Calculated properties

[hybrid DFT (HSE06)] TaO2 (space group I41/amd): calculated band-gap energy = 0.00 eV [lab value: TaO2 (P42/mnm): band gap = 0.3 eV (film, spectroscopic ellipsometry)]
[DFT (r2SCAN)] Au2GeBi (space group R-3m): width of the hyperbolic region = 0.00 eV, average interband ε₂ between 800 and 2500 nm = 58
[r²SCAN+U shifted to the HSE06 gap] YbMnF5 (space group C2/c): calculated absorption onset relative to the band gap = 0.01 eV, lowest photon energy with direct absorption coefficient α_dir ≥ 10 μm⁻¹ = 2.32 eV, direct absorption coefficient at 589 nm = 0.00 per μm, ideal solar cell efficiency η (thickness L = 0.5 μm, direct absorption) = 15.8 %
[DFT (r2SCAN)] La8PtIn2 (space group C2/m): imaginary part of the dielectric constant due to interband transitions at 0.5 eV = 74, imaginary part of the dielectric constant due to interband transitions at 0.75 eV = 56, imaginary part of the dielectric constant due to interband transitions at 1 eV = 42, imaginary part of the dielectric constant due to interband transitions at 1.25 eV = 35, imaginary part of the dielectric constant due to interband transitions at 1.5 eV = 34, imaginary part of the dielectric constant due to interband transitions at 2 eV = 24
[DFT (r2SCAN)] V6MoAl (space group Pm-3): L* = 83, CIELAB red-green coordinate a* = 2, b* coordinate in CIELAB colour space = 4, C* = 4
[r²SCAN+rVV10] BaAu2SbSe4 (space group I222): 5d-projected local density of states at the Fermi level per eV per barium atom = 0.095, 5d-projected local density of states at the Fermi level per eV per gold atom = 0.087, 5s-projected local density of states at the Fermi level per eV per antimony atom = 0.42, 5p-projected local density of states at the Fermi level per eV per antimony atom = 0.023, 4p-projected local density of states at the Fermi level per eV per selenium atom = 0.42
[r²SCAN+U] Ba2CuPuO6 (space group I4/m): absolute value of eQV_zz/h at the copper nucleus = 69.1 MHz, highest NQR transition frequency for Cu = 34.5 MHz
[DFT (r2SCAN)] SrCaZn (space group P4/nmm) (remark: metallic, and in good metals electrons carry most of the heat): B/G ratio = 1.57, longitudinal sound velocity vL = 3.60 km s⁻¹, transverse speed of sound = 2.11 km s⁻¹, Debye sound velocity vD = 2.34 km s⁻¹, Debye temperature θD = 216 K, minimum phonon thermal conductivity = 0.42 W/(m·K)
[r²SCAN+U] Ag2Ni2AsO6 (space group C2/m): EFG Vzz (As) = -7.68 ×10²¹ V/m², ηQ(As) = 0.30, absolute value of eQV_zz/h at the arsenic nucleus = 57.7 MHz, highest NQR transition frequency for As = 29.3 MHz
[r²SCAN shifted to the HSE06 gap] scheelite-type cesium pertechnetate (space group I41/a): long-wavelength refractive index = 1.84, optical dielectric constant = 3.37, RI at 589 nm = 1.89, optical anisotropy Δn in the long-wavelength limit = 0.009, refractive-index anisotropy at 589 nm = 0.009, Abbe value = 24
[r²SCAN+rVV10] La2SI2 (space group R-3m): reflectance at a wavelength of 450 nm = 14 %, reflectance at a wavelength of 550 nm = 24 %, reflectance at a wavelength of 633 nm = 23 %, reflectance at a wavelength of 650 nm = 23 %
[DFT (r2SCAN)] LaIr2Si (space group Cmcm): rigidity modulus = 68.5 GPa, Young modulus = 181 GPa, Poisson's ratio = 0.32, crystallographic density Dx = 12.1 g/cm3, bulk modulus = 169 GPa, universal anisotropy = 0.18
[DFT (r2SCAN)] IrBiSb (space group P21/c), Mössbauer hyperfine parameters of 121Sb: Sb Mössbauer isomer shift with respect to InSb = 0.29 mm/s, quadrupole coupling eQV_zz at the Sb site = 7.68 mm/s, EFG Vzz (Sb) = -17.5 ×10²¹ V/m², ηQ(Sb) = 0.51
[DFT (r2SCAN)] TlP4N7 (space group Pmn21): formation energy = -0.46 eV atom⁻¹
[DFT (r2SCAN)] GdClF2 (space group Cmcm): m(Gd) = 6.89 Bohr magnetons
[DFT (r2SCAN)] UPt2 (space group Cmcm): mean atomic volume = 19.7 Å3/atom [lab value: volume = 18.61 Å³/atom (diffraction)]
[r²SCAN+rVV10 shifted to the HSE06 gap] Ba2SmInS5 (space group Cmc21): long-wavelength refractive index = 2.33, optical dielectric constant = 5.42, RI at 589 nm = 2.46, optical anisotropy Δn in the long-wavelength limit = 0.044, refractive-index anisotropy at 589 nm = 0.054, lowest photon energy with direct absorption coefficient α_dir ≥ 1 μm⁻¹ = 2.75 eV
[DFT (r2SCAN)] Zn2GaO2N (space group Cmc21): effective electron mass in the c direction = 0.19 m₀, electron effective mass along [010] = 0.20 m₀, electron effective mass along the a axis = 0.20 m₀
[r²SCAN+rVV10] C8H7FO3 (space group C2): energy separation ΔE to the next valence band = 0.01 eV
[DFT (r2SCAN)] La5Cu2Sb (space group I4/mcm): ρλ product along the least favorable axis = 27.2 ×10⁻¹⁶ Ω m², current spin polarization = -11 %
[r²SCAN+rVV10] PdZrTe2 (space group P3m1): dE_g/dP = -70.2 meV/GPa, calculated bandgap volume deformation potential αV = 2.14 eV, calculated aV (lowest direct gap) = 0.68 eV, bulk modulus = 30.5 GPa
[r²SCAN+rVV10] TlTmS2 (space group R-3m): formation energy = -1.74 eV atom⁻¹
[r²SCAN+U] AgTi(SO4)2 (space group C2/m): mh* (4° from c*) = 35 m₀, b-axis hole mass mh,b = 36 m₀, mh at 4° to [100] = 37 m₀
[DFT (r2SCAN)] Zr3PdAu2Al3 (space group P-62m): ρλ product along the least favorable axis = 40.6 ×10⁻¹⁶ Ω m²